Computed values

Task: estimate the GW (G0W0@r²SCAN) result for CuAl$_2$AsS$_2$ in No. 119 (at the lattice parameters of CuAl$_2$AsSe$_2$).
Answer: calculated band-gap energy 1.4 eV

Task: estimate the MS1 result for MnRh$_2$Al$_3$ in No. 123.
Answer: volume per atom 13 A^3/atom

Task: estimate the r²SCAN+SOC result for LaHfIr$_2$ in No. 123 (remark: doubtful: it includes the strain energy of another functional's geometry).
Answer: E$_f$ -0.9 eV atom⁻¹

Q: What does HSE06 give for MgGeP$_2$O$_8$ in No. 12?
A: The calculated minimum direct energy gap is 5.657 eV.

Task: estimate the PBEsol result for Li$_2$InGaSe$_4$ in No. 82 (under 6 GPa).
Answer: frequency of the lowest Γ-point optical mode (negative values denote imaginary frequencies) 43.35 1/cm, average ε$_∞$ 6.290, zero-frequency electronic refractive index (directional average) 2.508 and birefringence (n$_e$ − n$_o$) 0.052

Task: estimate the PBEsol result for NbLiCu$_4$ in No. 216.
Answer: room-temperature resistivity 50 micro-ohm cm

Q: What does HISS give for Zr$_2$VC$_3$ in No. 71?
A: The calculated band-gap energy is 0.0 eV.

Task: estimate the r²SCAN0 result for Lu$_2$S$_2$BrI in No. 25.
Answer: calculated band-gap energy 4.5 eV

Task: estimate the HSE06 result for Ti2Si3C5 in P3m1.
Answer: calculated band-gap energy 1.5 eV

In experiments on BaCoSO (Cmcm), the ordered moment is 2.75 μB (for Co, at 3.5 K, by neutron diffraction, on a powder).
Task: estimate the rev-vdW-DF2 result for BaCoSO in No. 11.
Answer: maximum spin magnetic moment on a single atom 2.013 μB

Q: What does PBEsol give for CdBe$_2$S$_2$Se in No. 44 (+1.6% uniaxial deformation along [100], cell otherwise fixed)?
A: The static relative permittivity is 9.

Q: What does PBEsol give for La$_2$Y$_2$Sn$_2$O in No. 139?
A: The frequency of the lowest Γ-point optical mode (negative values denote imaginary frequencies) is 67.03 1/cm, the 300 K lattice-scattering resistivity in the basal plane is 104.3 micro-ohm cm, the 300 K lattice-scattering resistivity along c is 121.5 micro-ohm cm, the e-ph coupling constant is 0.459 and the electron MFP at 300 K is 2.470 nm.

Task: estimate the rMS-RPBEl result for Pt7Pd in Fm-3m.
Answer: E$_f$ 0.0 eV atom⁻¹

Q: What does PBEsol give for SrAg$_4$Sb$_2$ in No. 166 (+1% uniaxial strain parallel to [11$\bar{2}$0])?
A: The frequency of the lowest Γ-point optical mode (negative values denote imaginary frequencies) is 41.62 1/cm.

Q: What does PBEsol give for Ni$_2$CuAl in No. 123?
A: The volume per atom is 11 A^3/atom.

Task: estimate the PBEsol result for Mo$_2$VSi$_6$ in No. 21 (remark: without LO-TO splitting).
Answer: highest-frequency Γ mode without LO–TO splitting 445 1/cm

Q: What does PET-OMat-S (machine-learned potential) give for RuIn$_3$ in No. 136?
A: The volume per atom is 23 A^3/atom.

Task: estimate the DD-PBE0 result for KNaSnF6 in P312 (on the lattice of KNaTiF6).
Answer: calculated minimum direct energy gap 12.46 eV

Q: What does PBEsol give for Sc2InN3 in Immm?
A: The E$_f$ is -1.3 eV atom⁻¹.

Task: estimate the optB88-vdW result for CsSrH$_2$F in No. 123.
Answer: volume per atom 22 A^3/atom

Q: What does WC give for InGaPSb in Pmm2?
A: The calculated band-gap energy is 0.0 eV.

Q: What does r2SCAN give for PbSe2 in Pnnm?
A: The volume per atom is 32 A^3/atom.

Q: What does r²SCAN+rVV10 give for Zr$_2$CoNi in No. 11 (ε$_{biax}$ = +1% in the (001) plane)?
A: The volume per atom is 16 A^3/atom.

Experiment gives TiSi2 (Fddd) a formation enthalpy of -170 kJ/mol (give or take 0.029, by high-temperature calorimetry).
Q: What does RPA@r²SCAN give for C40 titanium disilicide?
A: The E$_f$ is -0.4 eV atom⁻¹.